| compound | space group | system | method | remark | result | measured |
|---|---|---|---|---|---|---|
| cubic lutetia (Lu2O3) | Ia-3, #206 | - | r2SCAN | - | density 9.51 g/cm³; energy above competing phases -601 meV/atom; cohesive energy 7.30 eV/atom | density 9.43 g/cm³ |
| CuAg | P4/nmm | (001) surface | RPBE | relaxed again to a volume 8% larger than its try's | adsorption energy of H by RPBE 0.41 eV; adsorption energy of OH by RPBE 0.55 eV; adsorption energy of H less that of OH by RPBE -0.13 eV | - |
| orthorhombic lead(II) sulfide (PbS) | Cmcm, #63 | - | HSE06 | - | calculated band gap 1.61 eV | PbS (phase not stated): band gap 0.41 eV (direct, bulk) |
| hexagonal cerium cobalt germanide Ce2Co12Ge7 | P-6, #174 | - | r2SCAN | the magnetic order is undecided | largest atomic moment 1.45 μB; magnetisation 0.39 T; size of the spin polarisation at Fermi level 31 % | - |
| orthorhombic barium tin oxide BaSnO2 | Pmmn, #59 | - | r²SCAN+rVV10 | - | formation energy -2.13 eV per atom | - |
| monoclinic ZnGeAsP | Cc, #9 | - | r2SCAN | - | density 4.78 g/cm³; energy above competing phases 3 meV/atom; cohesive energy 3.15 eV/atom | - |
| tetragonal yttrium manganese boride YMnB | P4/nmm, #129 | - | r²SCAN+rVV10 | - | net magnetic moment 0.69 μB per atom | - |
| rhombohedral Hf2ZrFe9 intermetallic | R-3m, #166 | (01-15) surface | r2SCAN | - | surface energy 2.58 J/m² | - |
| α-zinc metaphosphate | - | - | r2SCAN | - | density 3.63 g/cm³; energy above competing phases -37 meV/atom; cohesive energy 5.01 eV/atom | ZnP2O6 (amorphous): density 2.88 g/cm³ (melt-quenched glass) |
| tetragonal copper mercury indium sulfide CuHg2InS4 | I-4, #82 | - | r²SCAN+rVV10 | - | bulk modulus 69 GPa | - |
| orthorhombic KMgAsO4 | Pna21, #33 | - | r2SCAN | - | net magnetic moment 0.00 μB per atom | - |
| sulvanite-type copper tantalum telluride | - | neutral tellurium vacancy, tellurium-rich environment | HSE06 | - | formation energy 3.76 eV | - |
| cubic perovskite strontium ferrate(IV) | - | - | r²SCAN+U | - | net magnetic moment 0.80 μB per atom | saturation moment per atom 0.7 μB (in a saturating field, 4 K, pulsed-field magnetization along [111]) |
| columbite-type nickel metavanadate | - | - | r²SCAN+U+rVV10 | the magnetic order is undecided | net magnetic moment 0.22 μB per atom | - |
| cubic Ti2VPd intermetallic | Fm-3m, #225 | - | r2SCAN | - | largest atomic moment 1.77 μB; magnetisation 0.23 T; size of the spin polarisation at Fermi level 36 %; lead of parallel spins over the best other order 95 meV per magnetic atom | - |
| CuAuSn | I4/mmm | - | r2SCAN | - | net magnetic moment 0.00 μB per atom | - |
| tetragonal VBO4 | I-4, #82 | - | r2SCAN | - | depth of the self-trapped electron's level 1.69 eV; electron self-trapping energy 0.83 eV; depth of the level of an electron self-trapped on V 1.69 eV | - |
| tetragonal zirconium nickel silicide ZrNi2Si2 | I4/mmm, #139 | nitrogen interstitial defect | r2SCAN | - | binding energy of one added N atom -0.72 eV; volume that one added N atom takes up 9.0 Å³; change of the cell's net moment with one N atom added 0.00 μB | - |
| orthorhombic Y2ThIr intermetallic | Pnma, #62 | - | r2SCAN | - | density 8.81 g/cm³; energy above competing phases 2 meV/atom; cohesive energy 5.92 eV/atom; states at Fermi level 1.04 per eV per atom | - |
| tetragonal bismuth oxyselenide (Bi2O2Se) | I4/mmm, #139 | (001) surface | r²SCAN+rVV10 | about 1.2 eV less on a face of like energy | semilocal electron affinity 4.83 eV; semilocal ionisation energy 5.65 eV | Bi2O2Se (I4/mmm): ionisation energy 5.1 eV (n-type, valence band level) |
| SrGeSe2 | Pmc21 | (110) surface | r²SCAN+rVV10 | - | ionization potential 4.26 eV | - |
| Y3Pd4Al7 | C2/m | (20-3) surface | r²SCAN+rVV10 | - | surface energy 1.60 J/m² | - |
| orthorhombic hafnium zirconium arsenide Hf2ZrAs (041) surface | Cmcm, #63 | - | r2SCAN | - | work function 3.81 eV | - |
| Li3AsO4 | Pmn21 | - | r2SCAN | - | bulk modulus 71 GPa | - |
| tetragonal dysprosium protactinium oxide DyPaO4 (111) surface | I41/amd, #141 | - | r2SCAN | - | surface energy 1.15 J/m² | - |
| Sc2InSe | P63/mmc | - | r2SCAN | - | density 5.23 g/cm³; energy above competing phases 62 meV/atom; cohesive energy 4.37 eV/atom; states at Fermi level 0.60 per eV per atom | - |
| ScHf4N | C2/c | - | r2SCAN | - | density 11.03 g/cm³; energy above competing phases 56 meV/atom; cohesive energy 6.43 eV/atom; states at Fermi level 0.74 per eV per atom | - |
| cubic lutetium dodecaboride (LuB12) | Fm-3m, #225 | nonmagnetic calculation | r²SCAN+rVV10 | - | calculated band gap 0.00 eV | LuB12 (Fm-3m): band gap 0 eV (a metal, no gap) |
| Cu3NiO6 | P2/m | (11-1) surface | r2SCAN | - | adsorption energy of OH by r2SCAN 1.13 eV; adsorption energy of OOH by r2SCAN 4.27 eV; adsorption energy of OH less that of OOH by r2SCAN -3.134 eV | - |
| rhombohedral titanium gallium carbide Ti6GaC | R-3, #148 | dilute solid solution of rhodium | r2SCAN | - | heat of solution of Rh -1.12 eV; heat of solution of Rh at saturation 0.88 eV; change of volume by one atom of Rh -1.0 Å³ | - |
| La3Pt4Al7 | C2/m | (001) surface | r²SCAN+rVV10 | - | surface energy 1.37 J/m² | - |
| orthorhombic titanium tin oxide Ti2SnO5 | Pmmn, #59 | - | r2SCAN | - | density 4.76 g/cm³; energy above competing phases 127 meV/atom; cohesive energy 6.07 eV/atom | - |